Calculated properties

Calculations on A15 niobium-germanium (+1.5% uniaxial strain along [001]) with PET-OMat-S (machine-learned potential) yield an elastic strain energy of 2.240 meV/atom and a σ (uniaxial, tension positive) of 2.611 GPa.

With PBEsol, we obtain for Nb6SbAl (Pm-3) a DOS within ~0.2 eV of E_F of 1.370 states/eV per atom.

Calculations on TaNbV2O10 (Amm2) with r2SCAN+D3(BJ) yield a ΔH_f of -2.6 eV atom⁻¹.

Calculations on orthorhombic InGaAsP (I212121) with HSE06 yield a calculated lowest direct bandgap of 1.340 eV.

With r2SCAN, we obtain for tetragonal Ru-In compound RuIn3 (P42/mnm) (+2.4% biaxial strain in the (110) plane) a cell parameter a of 7.054 Å, a cell parameter along the c axis of 7.473 Å, a mass density of 7.963 g cm⁻³, an average nearest-neighbour interatomic distance of 2.693 Å, a minimum distance from In to its nearest neighbors of 2.624 Å and a d_max from In to its first coordination shell of 2.821 Å. Experiment gives unstrained RuIn3 (P42/mnm) a = 7.003, c = 7.247 Å (diffraction).

With HSE06, we obtain for In3AlP4 (R3m) (on the lattice of In3AlAs4) a wavenumber of the lowest-lying optical phonon at the Brillouin zone centre (negative if imaginary) of 50.86 cm-1.

With PBEsol+DMFT, we obtain for TaZrMn4 (F-43m) a calculated band gap of 0.0 eV.

Calculations on NaLuPo2 (R-3m) (+2.4% uniaxial strain along [11-20], other dimensions held) with r2SCAN yield an average nearest-neighbour interatomic distance of 3.169 Å, a minimum distance from Lu to its nearest neighbors of 3.124 Å and a d_max from Lu to its first coordination shell of 3.152 Å.

With PET-OMat-S (machine-learned potential), we obtain for tetragonal RbMg4P2Sb (P4/mmm) an elastic stiffness constant C44 of 1.53 GPa and a Poisson's ratio (Voigt–Reuss–Hill average) of 0.328.

Calculations on monoclinic Mg2CdO3 (magnesium cadmium oxide) (C2/c) with PET-OMat-S+D3(BJ) (machine-learned potential) yield a volume per atom of 11 Å³ per atom.

With HSE06, we obtain for monoclinic Tl3SbS3 (Cm) a volume per atom of 33 Å³ per atom.

Calculations on monoclinic MnHgCl2 (manganese mercury chloride) (C2/m) with HSE06 yield a ΔH_f of -1.2 eV atom⁻¹.

Calculations on trigonal PbSn2SSe2 (P-3m1) with PET-MAD-S 1.6 (machine-learned potential) yield a wavenumber of the lowest-lying optical phonon at the Brillouin zone centre (negative if imaginary) of -35.45 cm-1.

Calculations on tetragonal Ti-Pd-Au compound TiPdAu (I4mm) with vdW-DF-cx yield a volume per atom of 16 Å³ per atom.

Calculations on VTiSiC3 (P3m1) with r2SCAN yield a wavenumber of the lowest-lying optical phonon at the Brillouin zone centre (negative if imaginary) of 108.0 cm-1.

With r2SCAN+D3(BJ), we obtain for trigonal Zr3S2Se4 (P3m1) a direction-averaged hole mass m_h (harmonic mean) of 0.295 m₀.

With PET-OMat-S (machine-learned potential), we obtain for tetragonal MgAl2Se4 (magnesium aluminum selenide) (I-42m) a ΔH_f of -1.0 eV atom⁻¹.

With r2SCAN, we obtain for rhombohedral Ba2AuO2F (R-3m) (remark: without LO-TO splitting) a highest Γ-point phonon frequency of 587 cm-1.

Calculations on tetragonal MgHgSn2P4 (magnesium mercury tin phosphide) (I-4) with MACE-MPA-0 (machine-learned potential) yield an elastic stiffness constant C44 of 25.04 GPa, a maximum zone-centre phonon frequency ω_max of the modelled cell of 346.2 cm-1, a Poisson's ratio (Voigt–Reuss–Hill average) of 0.364, a speed of sound (longitudinal, polycrystalline) of 4.413 km s⁻¹, a transverse elastic wave velocity in the polycrystal of 2.041 km s⁻¹ and a Debye temperature derived from elastic moduli of 232.3 K.

With vdW-DF3-opt1, we obtain for tetragonal Ba2CaGaO (barium calcium gallium oxide) (P4/mmm) a DOS within ~0.4 eV of E_F of 0.515 states/eV per atom.

With HSE06, we obtain for tetragonal Pd-Ni-Sn compound PdNiSn4 (P4/mmm) a volume per atom of 21 Å³ per atom.

With HSE06, we obtain for tetragonal ordered Ge0.25Si0.75 (P-4m2) (+1.5% shear strain between [100] and [001]) a calculated lowest direct bandgap of 1.193 eV.

With r2SCAN, we obtain for tetragonal Mo-Ru compound Mo3Ru (P4/mmm) a mass density of 10.59 g cm⁻³, an average nearest-neighbour interatomic distance of 2.694 Å, a cell parameter a of 3.126 Å, a cell parameter along the c axis of 6.243 Å and an average distance from the Mo site to its first coordination shell of 2.840 Å.

With HSE06, we obtain for triclinic Ba3Sc2ZrS5O4 (P1) a ΔH_f of -2.6 eV atom⁻¹.

With PET-OMat-S (machine-learned potential), we obtain for monoclinic Hg3Zn3Se4Te2 (Cm) a volume per atom of 29 Å³ per atom.

With rVV10, we obtain for monoclinic Hf2SnS6 (hafnium tin sulfide) (C2/m) a volume per atom of 23 Å³ per atom.

With PET-OMat-S (machine-learned potential), we obtain for orthorhombic Hf-Zr-Al compound Hf2ZrAl3 (Cmmm) (on the lattice of Hf2ZrIn3) a wavenumber of the lowest-lying optical phonon at the Brillouin zone centre (negative if imaginary) of 97.16 cm-1.

With PET-OMAD-S (machine-learned potential), we obtain for SrSn4Se5 (Immm) (-3% uniaxial strain along [010]) a wavenumber of the lowest-lying optical phonon at the Brillouin zone centre (negative if imaginary) of 40.37 cm-1.

Calculations on TiPtCuIn (F-43m) (on the lattice of TiNiCuIn) with r2SCAN (remark: without LO-TO splitting) yield a highest Γ-point phonon frequency of 247 cm-1.

With PET-OMat-S (machine-learned potential), we obtain for orthorhombic Pb3Ge5 (lead germanide) (Amm2) (remark: doubtful: it relaxed to a cell whose proportions differ from the given one's by over 8%) a volume per atom of 31 Å³ per atom.

Calculations on rhombohedral ordered Cd0.8Hg0.2Te (R3m) (at 8 GPa) with Stillinger-Weber (force field) (remark: without LO-TO splitting) yield a highest Γ-point phonon frequency of 232 cm-1.

With HSE06, we obtain for Mg2In3GaO8 (R-3m) (-1.2% biaxial strain in the (11-20) plane) a calculated band gap of 3.7 eV.